With r2SCAN+rVV10, we obtain for RbKSn₂Bi₂ (P3m1, #156) a hole mass (in the ab plane) of 0.36 m_e and a hole mass (along c) of 0.11 m_e.

Calculations on PbV₂(P₂O₇)₂ (P-1, #2) with r2SCAN+U yield a sizes of spin moments (with spin-orbit coupling, V) of 1.54 μB and a net spin moment (with spin-orbit coupling) of 4.00 μB per formula unit.

Calculations on CeAuZn (Pnma) with r2SCAN yield a plasma frequency of 2.98 eV, a rms Fermi velocity of 3.72 ×10⁵ m/s, a resistivity times mean free path of 22.1 ×10⁻¹⁶ Ω m², a lowest plasma frequency of 2.78 eV, a highest plasma frequency of 3.31 eV and a resistivity times mean free path along best axis of 19.6 ×10⁻¹⁶ Ω m².

With r2SCAN+rVV10, we obtain for SrPb₄S₅ (Immm, #71) a distance to the next valence band of 0.38 eV.

With r2SCAN, we obtain for moganite-type AlPO₄ a volume of 12.9 Å³/atom. In experiments on it, the volume is 12.82 Å³/atom (300 K, diffraction).

Calculations on KGdTeSe (R3m, #160) with r2SCAN+rVV10 yield a sizes of spin moments (with spin-orbit coupling, Gd) of 6.97 μB.

With r2SCAN shifted to the HSE06 gap, we obtain for K₂RuO₃(OH)₂ (P2₁2₁2₁, #19) a refractive index at 589 nm (along a) of 1.93, a refractive index at 589 nm (along b) of 1.91 and a refractive index at 589 nm (along c) of 1.79.

Calculations on K2NaRhH6 (P-3m1) with r2SCAN shifted to the HSE06 gap yield a refractive index at 589 nm (across c) of 1.71 and a refractive index at 589 nm (along c) of 1.73.

Calculations on CoRh₂IrAl₄ (R-3m, #166) with r2SCAN yield a bulk modulus of 205 GPa.

With r2SCAN+U, we obtain for CoRhF₆ (P-1, #2) a bulk over shear modulus of 1.28, a longitudinal sound speed of 4.10 km/s, a transverse sound speed of 2.54 km/s, a mean sound speed of 2.80 km/s, a Debye temperature of 362 K and a minimum lattice thermal conductivity of 0.97 W/(m K).

Calculations on AuBi₂As (R-3m, #166) with r2SCAN+rVV10 yield an absorption of a small sphere in water (400 to 700 nm) of 4.9 μm²/μm³ and an absorption of a small sphere in water (700 to 1350 nm) of 1.2 μm²/μm³.

With r2SCAN+U, we obtain for Sr₈MnFe₇O₂₄ (Pm-3m, #221) a bulk modulus of 164 GPa.

With r2SCAN+rVV10, we obtain for CaSnSeS (Pmm2, #25) a shear modulus of 28.2 GPa, a Young's modulus of 70.9 GPa, a Poisson ratio of 0.26, a density of 4.43 g/cm³, a hydrostatic bulk modulus of 48.3 GPa and a universal anisotropy index of 1.4.

Calculations on antifluorite Mg₂Pb with r2SCAN yield a volume of 26.6 Å³/atom. In experiments on it, the volume is 26.38 Å³/atom (293 K, diffraction).

Calculations on Y3RuSi3 (Pnma) with r2SCAN yield a plasma frequency of 1.81 eV, a rms Fermi velocity of 2.42 ×10⁵ m/s, a resistivity times mean free path of 39.6 ×10⁻¹⁶ Ω m², a lowest plasma frequency of 1.19 eV, a highest plasma frequency of 2.45 eV and a resistivity times mean free path along best axis of 23.4 ×10⁻¹⁶ Ω m².

Calculations on PdSbSe₃ (P2₁/m, #11) with r2SCAN+rVV10 yield an interband ε2 (0.5 eV) of 57, an interband ε2 (0.75 eV) of 32, an interband ε2 (1 eV) of 28, an interband ε2 (1.25 eV) of 20, an interband ε2 (1.5 eV) of 17 and an interband ε2 (2 eV) of 22.